Simulation summary

Eu2Rh5B4 [#69] | PBE+U | maximum spin magnetic moment on a single atom 6.690 μB
Li4CoF7 [#216] | DFT-r2SCAN | maximum spin magnetic moment on a single atom 3.231 μB
CrNbO4 [I41md], on the lattice of VNbO4 | DFT-PBE | maximum spin magnetic moment on a single atom 2.741 μB
Li2FeCoO4 [#166] | DFT-HSE06 (remark: doubtful: the cells may be in different spin or electronic states, so their differences needn't come from the stated change) | maximum spin magnetic moment on a single atom 0.915 μB
LiCrS2 [#12], uniaxial strain ε = -0.5% along [001] | DFT-PBEsol | maximum spin magnetic moment on a single atom 2.656 μB | strain energy 0.142 meV/atom | axial stress under uniaxial loading (tensile positive) -0.490 GPa; vs observed: unstrained LiCrS2 (P-3m1): ordered moment 2.26 μB (for Cr, powder neutron diffraction)
Lu3Sb3V2O14 [#5] | PBE+U | maximum spin magnetic moment on a single atom 2.730 μB
Na2LuCoF7 [#74] | PBE+U | maximum spin magnetic moment on a single atom 2.780 μB
LiFeS2O8 [#12], (100) biaxial strain, ε = +1.5% | DFT-PBEsol | maximum spin magnetic moment on a single atom 3.784 μB | strain energy 1.343 meV/atom | mean biaxial stress (tension positive) 1.293 GPa; vs observed: unstrained LiFeS2O8 (P21/c): ordered moment 4.33 μB (for Fe, 1.85 K, neutron powder diffraction)
HgCoAs2O7 [#15] | DFT-r2SCAN | maximum spin magnetic moment on a single atom 2.690 μB
ordered Cs0.5K1.5VF6 [#115] | PBE+U | maximum spin magnetic moment on a single atom 0.980 μB
HfCr2N3 [#139] | DFT-PBEsol (remark: doubtful) | maximum spin magnetic moment on a single atom 2.553 μB
Sr3Fe2O5 [#71], (001) biaxial strain, ε = -1% | HSEsol | maximum spin magnetic moment on a single atom 3.336 μB; vs observed: unstrained Sr3Fe2O5 (Immm): ordered moment 2.76 μB (for Fe, 1.4 K, neutron powder diffraction)
huntite-type LaFe3B4O12, (0001) biaxial strain, ε = +0.75% | DFT-PBEsol (remark: not the ground state) | maximum spin magnetic moment on a single atom 4.057 μB | strain energy 1.123 meV/atom | mean biaxial stress (tension positive) 2.616 GPa
Y3PbVO8 [#63] | DFT-r2SCAN | maximum spin magnetic moment on a single atom 0.000 μB
SbVSe4, 2D sheet | DFT-HSE06 (remark: not the ground state) | maximum spin magnetic moment on a single atom 1.766 μB
NiPS3 [C2/m], +1.5% biaxial strain in the (001) plane, other dimensions held | rVV10 | maximum spin magnetic moment on a single atom 1.194 μB | strain energy 4.520 meV/atom | mean biaxial stress (tension positive) 2.474 GPa; vs observed: unstrained NiPS3 (monoclinic layered honeycomb, C2/m): ordered moment 1.05 μB (for Ni, quoted from earlier experiment)
manganese selenide [#36] | WC | maximum spin magnetic moment on a single atom 4.339 μB
NaCrSe2 [R-3m], +1.5% shear strain between [0001] and [1-100] | SCAN | maximum spin magnetic moment on a single atom 3.069 μB; vs observed: unstrained NaCrSe2 (R-3m): ordered moment 2.36 μB (for Cr, powder neutron diffraction)
Gd3CrSb5 [P63/mcm] | PBE+U | maximum spin magnetic moment on a single atom 6.910 μB
LiV4Cr3O12 [#1] | DFT-r2SCAN | maximum spin magnetic moment on a single atom 3.040 μB
MgMn2Te3 [#164], lattice parameters set to CdMn2Te3 values | DFT-PBE | maximum spin magnetic moment on a single atom 4.242 μB
Li3CuF6 [#148] | DFT-HSE06 | maximum spin magnetic moment on a single atom 1.200 μB
Ba2ZrMoO6 [#225] | PW91 (remark: doubtful) | maximum spin magnetic moment on a single atom 0.464 μB
NaLiV4O8 [P-1] | PBE+U | maximum spin magnetic moment on a single atom 1.880 μB